Task: estimate the PBEsol result for Ca₂SbCl (P3m1).
Answer: computed direct band gap 1.391 eV

Task: estimate the PW91 result for the (001) face of rock-salt LiCl (Fm3̄m) (10.3 Å thick film).
Answer: computed direct band gap 5.935 eV
Experiment gives bulk LiCl (Fm-3m) a band gap of 9.4 eV.

Task: estimate the PBE0@PBE result for the (110) face of CdMg₂O₃ (I4/mmm) (4.4 Å thick film).
Answer: computed direct band gap 4.463 eV

Task: estimate the PBEsol result for the (010) face of AuLi₃S₂ (Ibam) (16.9 Å thick film).
Answer: computed direct band gap 1.960 eV